Computed values

Compound, Space group, Case, Method, Computed smallest direct gap [eV], lab value
(110) zinc-blende cadmium telluride surface, -, 6.8 Å film, revPBE+D3, 1.739, bulk CdTe (F-43m): band gap = 1.44 eV (298 K)
(11-20) AsCaSbZn2 surface, P3m1, 8.5 Å film, PW91, 0.759, -
(110) vacancy-ordered double perovskite cesium hexabromoplatinate surface, -, 15.0 Å film, PBE0@PBE, 3.103, bulk Cs2PtBr6 (Fm-3m): optical gap = 1.88 eV (powder)
(11-20) B2NP surface, P3m1, 7.2 Å film, HSE06@PBE, 1.998, -